DFT results

Compound	Space group	Case	measured	Functional	Result
CoSe2	C2/m	-	CoSe2 (Pa-3): volume 16.76 Å³/atom (diffraction)	DFT-PBEsol	mean atomic volume 16.5 Å³/atom
Li2GeSe3	Cc	-	-	DFT-PBEsol	mean atomic volume 23.3 Å³/atom
Pt4S	P-421c	at 10 GPa	-	SCAN	electronic DOS in a window of about ±0.2 eV centered on the Fermi energy 0.448 states/eV per atom
LaCoNiGa5	C2/m	-	-	HSE12	calculated bandgap 0.00 eV